Calculated properties

Ag1 As1 Ba1 [P6<sub>3</sub>/mmc, no. 194], +1.5% isotropic strain within the (10-10) plane | PBEsol | atomic volume 27.5 A^3/atom [experiment: unstrained Ag1 As1 Ba1 (P63/mmc): volume = 27.32 Å³/atom (diffraction)]
Hf1 O9 Sr3 Ti2 [Cmmm, no. 65], +2% isotropic strain within the (001) plane | PBEsol (remark: doubtful) | strain-induced change in total energy 11.14 meV atom⁻¹
Ga2 S2 Se2 Zn1 [Cmm2, no. 35] | LDA | E<sub>form</sub> -0.71 eV atom⁻¹
Ba1 O6 Sr1 Zr2 [Imm2, no. 44], ε_[001] = +1.2%, uniaxial | r²SCAN | strain-induced change in total energy 1.475 meV atom⁻¹ | uniaxial stress (tension positive) 2.913 GPa
Ba1 O2 S1 Sn1 [P4/mmm, no. 123], at 3 gigapascals | PBEsol | atomic volume 17.2 A^3/atom
8H-zinc(II) sulfide [P6<sub>3</sub>mc, no. 186], under biaxial strain of +2% in the (0001) plane, other dimensions fixed | SevenNet-l3i5 (machine-learned potential) | strain-induced change in total energy 8.032 meV atom⁻¹ | half-trace of the in-plane stress tensor (compression negative) 3.038 GPa
Ge1 Mg2 O6 Sn1 [R3, no. 146], [0001], [11-20] shear strain component = +1.5% | rigid-ion Morse (force field) | strain-induced change in total energy 0.431 meV atom⁻¹ | stress in shear 0.860 GPa
CoFe [P-6m2], -1.5% biaxial strain in the (0001) plane | PBE | density of states within about 0.2 eV of the Fermi energy 1.465 states/eV per atom | Fermi-surface average of v<sub>F</sub> 2.414 10⁵ m/s | spin polarisation near the Fermi level -58.06 % | largest atomic spin magnetic moment 2.349 μ_B | strain-induced change in total energy 6.016 meV atom⁻¹ | half-trace of the in-plane stress tensor (compression negative) -5.262 GPa [experiment: unstrained CoFe (Pm-3m): ordered moment = 2.9 μB (for Fe)]
Hf1 Se2 Te2 W1 [P2/m, no. 10] | PBE+SOC (remark: doubtful: it includes the strain energy of another functional's geometry) | E<sub>form</sub> -0.50 eV atom⁻¹
Nb1 Re1 S4, 2D form, biaxial in-plane strain ε = +1.2% | HSE06@PBE | ionization potential (IP) 5.92 eV
Mo1 N2 Ti1 [P-6m2, no. 187] | optB88-vdW | density of states within about 0.2 eV of the Fermi energy 0.461 states/eV per atom | Fermi-surface average of v<sub>F</sub> 4.311 10⁵ m/s
Ag9 Au1 In2 [Cmmm, no. 65], +1.2% isotropic strain within the (001) plane | PET-OMAD-S (machine-learned potential) | strain-induced change in total energy 1.348 meV atom⁻¹ | half-trace of the in-plane stress tensor (compression negative) 1.034 GPa
palladium thiophosphate [P-3m1, no. 164] | rev-vdW-DF2 | atomic volume 22.7 A^3/atom [experiment: volume = 22.54 Å³/atom (diffraction)]
Ag6 Cd1 Li1 [P4/mmm, no. 123] | PET-OMat-S (machine-learned potential) | elastic stiffness coefficient c<sub>44</sub> 31.87 GPa
Hf1 Nb3 O8 [Immm, no. 71] | r²SCAN | atomic volume 12.0 A^3/atom
PbSnBi2 [R3m], at 6 GPa | r²SCAN | calculated energy band gap 0.00 eV
α-tungsten semicarbide [P-3m1, no. 164], under biaxial strain of +1.6% in the (0001) plane, other dimensions fixed | r²SCAN | density of states within about 0.2 eV of the Fermi energy 0.453 states/eV per atom | Fermi-surface average of v<sub>F</sub> 7.034 10⁵ m/s | strain-induced change in total energy 13.51 meV atom⁻¹ | half-trace of the in-plane stress tensor (compression negative) 10.39 GPa
PbZnO2 [R-3m] | LDA | calculated energy band gap 0.00 eV
K3HI2 [P4/mmm] | r2SCAN+D3(BJ) | calculated smallest valence-to-conduction band gap at the same k-point 4.042 eV
Sr2N [R-3m], +2.4% uniaxial strain along [0001] | WC | atomic volume 28.5 A^3/atom
Al5 Ga1 P6 [Pmm2, no. 25], at the lattice parameters of GaAl<sub>5</sub>As<sub>6</sub> | r²SCAN | lowest q = 0 optical phonon frequency ν<sub>opt</sub> (minus sign if imaginary) 90.00 cm⁻¹ | ⟨ε<sub>∞</sub>⟩ 7.937 | n<sub>avg</sub> (long-wavelength limit, mean over directions) 2.817
GeSi3O8 [Pmmm], +1.5% shear strain between [001] and [100] | SevenNet-l3i5 (machine-learned potential) | lowest q = 0 optical phonon frequency ν<sub>opt</sub> (minus sign if imaginary) 191.3 cm⁻¹
Ag1 F7 Fe1 Zn2 [Imma, no. 74] | PBE+U | atomic volume 13.1 A^3/atom
Al1 Co1 N2 Ti4 [P-6m2, no. 187], ε_[0001] = +1.5%, uniaxial | SCAN | calculated energy band gap 0.00 eV
ordered Ge<sub>0.5</sub>Si<sub>0.5</sub>O<sub>2</sub> [Cmmm, no. 65], +3% isotropic strain within the (001) plane | PBEsol (remark: without LO-TO splitting) | ω<sub>max</sub>(Γ) 819 cm⁻¹
titania [Pnma, no. 62], under biaxial strain of +2% in the (010) plane, other dimensions fixed | Buckingham (force field) (remark: doubtful: it relaxed to a cell whose proportions differ from the given one's by over 8%) | strain-induced change in total energy 9.393 meV atom⁻¹ | half-trace of the in-plane stress tensor (compression negative) 4.532 GPa
K3RbSeTe4 [Imm2] | SCAN (remark: doubtful: it includes the strain energy of another functional's geometry) | energy per atom referenced to the R3m atomic arrangement -0.399 meV atom⁻¹
Ba1 Nb1 O6 Pb1 Zr1 [F-43m, no. 216] | SevenNet-l3i5 (machine-learned potential) | E<sub>form</sub> -2.56 eV atom⁻¹
ordered Sn<sub>0.5</sub>Si<sub>0.5</sub>O<sub>2</sub> [Cc, no. 9], ε_[010] = -1.2%, uniaxial | PBEsol | effective mass of electrons 0.53 mₑ
Al2 Ba1 Hf1 O6 [P4/mmm, no. 123] | HSE06 | calculated energy band gap 3.53 eV
Ba2 O6 Sn1 Ta1 [P4/mmm, no. 123] | PW91 (remark: doubtful: it includes the strain energy of another functional's geometry) | E<sub>form</sub> -2.58 eV atom⁻¹
Co1 O3 Sc1 [P4mm, no. 99], at 3 gigapascals | PBEsol | density of states within about 0.2 eV of the Fermi energy 0.538 states/eV per atom | largest atomic spin magnetic moment 1.427 μ_B